According to PBE, Al substituting for Si (AlSi) in Cu4Zr3Si2 (space group P31m, #157) (1/6 substitution) has a lattice constant a of 6.403 Å, a lattice constant c of 4.009 Å, a mean distance from the doped site to its 3 nearest neighbours of 2.489 Å and a change in volume per atom of 0.882 %.

According to PBEsol, ordered Ge0.4Si0.6 (space group Cm, #8) has a lattice constant a of 6.777 Å, a lattice constant b of 3.913 Å and a lattice constant c of 16.13 Å.

At the PBEsol level, Ag3Ca3P2As (space group P31m, #157) shows a lattice constant a of 6.986 Å and a lattice constant c of 4.193 Å.

At the PBE level, ordered SrHf0.5Zr0.5O3 (space group P4/mbm, #127) shows a lattice constant a of 5.797 Å and a lattice constant c of 8.365 Å.

According to r2SCAN, Sb substituting for Cd (SbCd) (next to 4 Se) in Cd3Se2Te (space group P63mc, #186) (1/18 substitution) has a lattice constant a of 4.479 Å, a lattice constant c of 21.76 Å, a mean distance from the doped site to its 4 nearest neighbours of 2.862 Å and a change in volume per atom of 1.717 %.

According to PBE+D3(BJ), ordered In0.25Ga0.75Se0.75S0.25 (space group P3m1, #156) has a lattice constant a of 3.790 Å and a lattice constant c of 15.99 Å.

According to PBE, wurtzite aluminum phosphide has a lattice constant a of 3.888 Å and a lattice constant c of 6.375 Å.

At the PBEsol level, As substituting for Ge (AsGe) in ordered Si0.5Ge0.5 (space group P3m1, #156) (1/18 substitution) shows a lattice constant a of 3.927 Å, a lattice constant c of 6.408 Å, a mean distance from the doped site to its 4 nearest neighbours of 2.437 Å and a change in volume per atom of -0.096 %.

According to PBE, ordered Sn0.5Si0.5O2 (space group C2, #5) has a lattice constant a of 9.163 Å, a lattice constant b of 5.266 Å, a lattice constant c of 9.167 Å, a density of 3.167 g/cm³, a mean distance to the nearest neighbour of 1.771 Å and a β of the conventional cell of 91.70 °.

According to PBE+D3(BJ), ordered GaSe0.5S0.5 (space group R3m, #160) has a lattice constant a of 3.704 Å, a lattice constant c of 23.43 Å, a density of 4.482 g/cm³, a mean distance to the nearest neighbour of 2.419 Å and a mean spacing of the layers of 7.811 Å.

At the PBEsol level, TiMoN (space group I41md) shows a lattice constant a of 4.190 Å, a lattice constant c of 8.080 Å, a density of 7.389 g/cm³, a mean distance to the nearest neighbour of 2.039 Å and a shortest distance between two atoms of 2.030 Å.

At the r2SCAN level, CaZnO2 (space group R-3m) shows a lattice constant a of 3.222 Å, a lattice constant c of 30.90 Å, a density of 4.930 g/cm³, a mean distance to the nearest neighbour of 2.246 Å and a shortest distance between two atoms of 2.196 Å.

At the PBE level, Cr substituting for W in W2MoSi6 (space group Fmmm) (1 in 6) shows a lattice constant a of 4.542 Å, a lattice constant b of 7.838 Å, a lattice constant c of 13.63 Å, a mean distance from the doped site to its 10 nearest neighbours of 2.584 Å and a change in volume per atom of -1.214 %.

According to PBEsol, PbMg (space group Pmma, #51) has a lattice constant a of 5.327 Å, a lattice constant b of 3.536 Å, a lattice constant c of 5.327 Å, a density of 7.661 g/cm³, a mean distance to the nearest neighbour of 3.196 Å and a shortest distance between two atoms of 3.196 Å.

At the PBEsol level, Te substituting for S (TeS) (next to 6 Cd) in ordered Mg0.25Cd0.75S (space group P21/m, #11) (1/16 substitution) shows a lattice constant a of 6.618 Å, a lattice constant b of 3.814 Å, a lattice constant c of 12.67 Å, a mean distance from the doped site to its 6 nearest neighbours of 2.850 Å and a change in volume per atom of 2.526 %.

According to PBEsol, a sheet of MoSSe has a lattice constant a of 3.202 Å, a mean distance to the nearest neighbour of 2.435 Å, a height between the outermost atoms of 3.225 Å and a mean distance from Mo to its 6 nearest neighbours of 2.454 Å.

According to PBE, Si substituting for Ga (SiGa) in ordered In0.75Ga0.25P0.5As0.5 (space group P-4m2, #115) (1/4 substitution) has a lattice constant a of 4.220 Å, a lattice constant c of 11.87 Å, a mean distance from the doped site to its 4 nearest neighbours of 2.446 Å and a change in volume per atom of 0.153 %.

According to r2SCAN, Sr substituting for La (SrLa) in Ru2LaP2 (space group I4/mmm, #139) (1/5 substitution) has a lattice constant a of 4.027 Å, a lattice constant c of 11.02 Å, a mean distance from the doped site to its 16 nearest neighbours of 3.347 Å and a change in volume per atom of 0.614 %.

At the PBE level, Sn2GeSeTe2 (space group Cm, #8) shows a lattice constant a of 23.24 Å, a lattice constant b of 4.331 Å, a lattice constant c of 7.484 Å and a β of the conventional cell of 108.6 °.

At the rev-vdW-DF2 level, Fe substituting for Pt (FePt) (site 3 of 3) in Pt3Se4Te2 (space group P3m1, #156) (1/12 substitution) shows a lattice constant a of 3.869 Å, a lattice constant c of 15.08 Å, a mean distance from the doped site to its 6 nearest neighbours of 2.443 Å and a change in volume per atom of -0.948 %.

According to PBEsol, Co3GaSnS2 (space group R-3m) has a lattice constant a of 5.198 Å and a lattice constant c of 12.76 Å.

At the PBE level, Sn substituting for In (SnIn) (12-fold site) in ordered In0.6Ga0.4 (space group I4/mmm, #139) (1/15 substitution) shows a lattice constant a of 3.301 Å, a lattice constant c of 21.92 Å, a mean distance from the doped site to its 12 nearest neighbours of 3.394 Å and a change in volume per atom of 0.273 %.

At the LDA level, Re3Co (space group P63/mmc) shows a lattice constant a of 5.328 Å, a lattice constant c of 4.278 Å, a density of 19.50 g/cm³, a mean distance to the nearest neighbour of 2.634 Å and a shortest distance between two atoms of 2.634 Å.

In experiments on Fe2Sr3O5Br2 (I4/mmm), a = 3.955, c = 25.415 Å (diffraction). At the PBE+D3(BJ) level, Fe2Sr3O5Br2 (space group I4/mmm, #139) (remark: not the ground state) shows a lattice constant a of 3.911 Å and a lattice constant c of 25.64 Å.

At the r²SCAN+D3(BJ) level, ordered GaTe0.5S0.5 (space group R3m, #160) shows a lattice constant a of 3.852 Å, a lattice constant c of 24.14 Å, a density of 4.804 g/cm³, a mean distance to the nearest neighbour of 2.462 Å and a mean spacing of the layers of 8.047 Å.

According to PBE, Fe substituting for Co in CoNi3O4 (space group Cmmm) (1 in 4) has a lattice constant a of 6.015 Å, a lattice constant b of 8.499 Å, a lattice constant c of 2.980 Å, a mean distance from the doped site to its 6 nearest neighbours of 2.112 Å and a change in volume per atom of 0.273 %.

At the PBEsol level, Zn substituting for Pt (ZnPt) in Al4Ni3Pt (space group C2/m, #12) (1/4 substitution) shows a lattice constant a of 5.875 Å, a lattice constant b of 11.61 Å, a lattice constant c of 2.903 Å, a mean distance from the doped site to its 14 nearest neighbours of 2.730 Å and a change in volume per atom of -0.134 %.

At the r2SCAN level, CuRuTi2 (space group P4/mmm, #123) shows a lattice constant a of 3.078 Å, a lattice constant c of 6.073 Å, a density of 7.515 g/cm³, a mean distance to the nearest neighbour of 2.653 Å and a shortest distance between two atoms of 2.651 Å.

According to LDA, GaInNAs (space group R3m, #160) has a lattice constant a of 3.713 Å, a lattice constant c of 18.34 Å, a density of 6.219 g/cm³, a mean distance to the nearest neighbour of 2.109 Å and a shortest distance between two atoms of 1.926 Å.

At the PBE level, Mn substituting for Co (MnCo) in Co2Nb (space group I41/amd, #141) (25% Mn doping, -1% biaxial strain in the (001) plane) shows a lattice constant a of 4.703 Å, a lattice constant c of 6.866 Å, a mean distance from the doped site to its 6 nearest neighbours of 2.368 Å and a change in volume per atom of 1.137 %.

Measurements on InN (P63mc) find a = 3.545, c = 5.703 Å (wurtzite) and a density of 6.89 g/cm³ (hexagonal). At the r2SCAN level, indium nitride shows a lattice constant a of 3.551 Å, a lattice constant c of 5.728 Å, a density of 6.840 g/cm³, a mean distance to the nearest neighbour of 2.163 Å and a shortest distance between two atoms of 2.163 Å.

At the PBE+D3(BJ) level, Mo3TiTe8 (space group Pm, #6) shows a lattice constant a of 6.434 Å, a lattice constant b of 3.453 Å, a lattice constant c of 13.07 Å, a density of 7.780 g/cm³, a mean distance to the nearest neighbour of 2.730 Å and a β of the conventional cell of 94.20 °.